Simulation summary

## In₂LaN₃ in P3̄m1
PBEsol results
elastic constant C33: 262.9 GPa
elastic constant C44: 62.43 GPa

## ilmenite-type SnMgO₃ in R3̄
PBE+D3(BJ) results
elastic constant C33: 215.4 GPa
elastic constant C44: 69.27 GPa
Poisson's ratio (Hill average): 0.267
longitudinal speed of sound in a polycrystal: 6.676 km/s
transverse speed of sound in a polycrystal: 3.763 km/s
elastic Debye temperature: 548.4 K

## PtNbS₂Se₂ in P3m1
rev-vdW-DF2 results
elastic constant C33: 37.31 GPa
elastic constant C44: 18.94 GPa
Poisson's ratio (Hill average): 0.234

## AlP in R3̄m
PBEsol results
elastic constant C33: 176.4 GPa
elastic constant C44: 32.20 GPa
Poisson's ratio (Hill average): 0.273
Vickers hardness (empirical estimate): 6.229 GPa
longitudinal speed of sound in a polycrystal: 7.630 km/s
transverse speed of sound in a polycrystal: 4.266 km/s
measured: AlP (F-43m): microindentation hardness 5.5 GPa

## AlIn₂P₂As in I4̄m2, fixed In₂GaP₂As cell
PBEsol results
elastic constant C33: 96.83 GPa
elastic constant C44: 43.27 GPa
Poisson's ratio (Hill average): 0.293
longitudinal speed of sound in a polycrystal: 5.054 km/s
transverse speed of sound in a polycrystal: 2.735 km/s
elastic Debye temperature: 313.3 K

## SnTiBa₂O₆ in P4/mmm, fixed Sr₂TiSnO₆ cell
PBE results
elastic constant C33: 349.1 GPa
elastic constant C44: 115.6 GPa

## WMoS4 in P-6m2
LDA results
elastic constant C33: 55.03 GPa
elastic constant C44: 21.12 GPa
Poisson's ratio (Hill average): 0.198

## B4 MgS
PBE results
elastic constant C33: 80.56 GPa
elastic constant C44: 18.72 GPa
Poisson's ratio (Hill average): 0.344
longitudinal speed of sound in a polycrystal: 6.344 km/s
transverse speed of sound in a polycrystal: 3.096 km/s
elastic Debye temperature: 363.9 K

## Cd₄Se₃Te in P3m1
r2SCAN results
elastic constant C33: 77.51 GPa
elastic constant C44: 12.32 GPa
Poisson's ratio (Hill average): 0.363
longitudinal speed of sound in a polycrystal: 3.476 km/s
transverse speed of sound in a polycrystal: 1.614 km/s
elastic Debye temperature: 173.4 K

## hexagonal CdTe in P6₃mc
PBEsol results
elastic constant C33: 72.25 GPa
elastic constant C44: 11.84 GPa
Poisson's ratio (Hill average): 0.349
longitudinal speed of sound in a polycrystal: 3.215 km/s
transverse speed of sound in a polycrystal: 1.549 km/s
elastic Debye temperature: 160.2 K
measured: CdTe (F-43m): Poisson's ratio 0.4, longitudinal speed of sound 3.08 km/s, Debye temperature 158 K (from elastic constants, from measured elastic constants); CdTe (zincblende, F-43m): transverse speed of sound 1.7 km/s (300 K)

## AlGaSb₂ in R3m
vdW-DF-C09 results
elastic constant C33: 102.9 GPa
elastic constant C44: 25.81 GPa
Poisson's ratio (Hill average): 0.265
Vickers hardness (empirical estimate): 4.429 GPa
longitudinal speed of sound in a polycrystal: 4.376 km/s
transverse speed of sound in a polycrystal: 2.474 km/s
measured: Al0.5Ga0.5Sb (alloy, F-43m): Knoop hardness 335 kgf/mm² (polycrystal)

## SnC in P63mc
PBE results
elastic constant C33: 274.6 GPa
elastic constant C44: 73.80 GPa